DFT results

In5AsSb4 [R3m] (keeping the Ga5AsSb4 lattice) was studied in SG4, where its calculated band-gap energy equals 0.00 eV.

Within r²SCAN, ScInZnSe3 [Cmcm] (+2% biaxial strain in the (010) plane) is found to have a calculated band-gap energy of 1.40 eV.

In the lab, BaO (Fm-3m) shows a band gap of 4.2 eV (single crystal). Within DSH, rock-salt BaO [Fm-3m] is found to have a calculated band-gap energy of 4.69 eV.

Within HSE06+D3(BJ), ZnN6 [P21/c] is found to have a calculated band-gap energy of 5.00 eV.

LuO3 [Cmcm] ((001)-plane biaxial strain: +1%) was studied in HSE06, where its calculated band-gap energy equals 0.00 eV.

Within HSE06, Ra2LaBiO6 [C2/m] is found to have a calculated band-gap energy of 3.49 eV.

Within HISS, InAl4PAs4 [R3m] (+1.5% uniaxial strain along [0001], other dimensions held) is found to have a calculated band-gap energy of 1.70 eV.

Within HSE06, TaNb2N [Cmmm] (keeping the TaCr2N lattice) is found to have a calculated band-gap energy of 0.00 eV.

Sn2C [Fm-3m] was studied in HSE06, where its calculated band-gap energy equals 0.00 eV.

Experimentally, In2O3 (cubic, Ia-3) at ambient pressure has a band gap of 2.8 eV (direct). indium oxide [P63/mmc] (pressurized to 4 GPa) was studied in LC-ωPBE+SOC, where its calculated band-gap energy equals 7.74 eV.

Within PBEsol, Sr2Bi3 [C2/m] is found to have a calculated band-gap energy of 0.00 eV.

WNb2C3 [Cm] was studied in PBEsol, where its calculated band-gap energy equals 0.00 eV.

Within HSE06, Ag2H6N2IBr [Pm] is found to have a calculated band-gap energy of 3.32 eV.

Within HSE06, In3AlN4 [P-43m] (+1% biaxial strain in the (001) plane) is found to have a calculated band-gap energy of 1.48 eV.

Within sX-LDA, CsKSe [P4/nmm] is found to have a calculated band-gap energy of 2.62 eV.

Within HSE06, Al3GaGeO8 [Cm] is found to have a calculated band-gap energy of 5.51 eV.

Within sX-LDA, Sc2O2Se [P-3m1] is found to have a calculated band-gap energy of 1.85 eV.

Within HSE06, ZrVO4 [Pc] is found to have a calculated band-gap energy of 2.53 eV.

Within DD-r2SCANH, Al2AsSb [I-42d] (+1.2% biaxial strain in the (001) plane) is found to have a calculated band-gap energy of 1.81 eV.

Within r²SCAN, In2Ga3AsSb4 [R3m] is found to have a calculated band-gap energy of 0.00 eV.

Within SCAN+rVV10, Na3Hg2In3Te8 [P-4] is found to have a calculated band-gap energy of 0.70 eV.

Within optB88-vdW, Sr2IrPtN2 [Pmmm] is found to have a calculated band-gap energy of 0.00 eV.

Measurements on SrFeO3 (Pm-3m) find a band gap of 0.0 eV (film, ellipsometry). Within HISS, cubic perovskite strontium ferrate(IV) [Pm-3m] (+3% uniaxial deformation along [001]) is found to have a calculated band-gap energy of 0.00 eV.

Experimentally, Cu2ZnGeS4 (I-4) has a band gap of 2.11 eV (10 K, optical transmission). Within DD-r2SCANH, kesterite copper zinc germanium sulfide is found to have a calculated band-gap energy of 1.87 eV.

LiTiRhGe [F-43m] was studied in HSE06, where its calculated band-gap energy equals 1.89 eV.

strontium orthogermanate [P21/m] was studied in HSE06, where its calculated band-gap energy equals 5.40 eV.

Within HSE06, RbAcTe2 [P63/mmc] is found to have a calculated band-gap energy of 2.62 eV.

Experiment gives GaAlO3 (alloy, R-3c) a band gap of 6.45 eV (film, XPS energy-loss onset). GaAlO3 [R3c] was studied in HSE06, where its calculated band-gap energy equals 5.88 eV.

Within WC, Na3HF2 [Immm] (+0.8% uniaxial deformation along [001]) is found to have a calculated band-gap energy of 4.40 eV.

Within PBEsol, RbTlTeSe4 [Cm] (on the lattice of KTlTeSe4) is found to have a calculated band-gap energy of 0.37 eV.

TaW2Ti [Imm2] (keeping the TaW2Mo lattice) was studied in HSE06, where its calculated band-gap energy equals 0.00 eV.

MgCdZnO3 [P-3m1] was studied in HSE06, where its calculated band-gap energy equals 2.72 eV.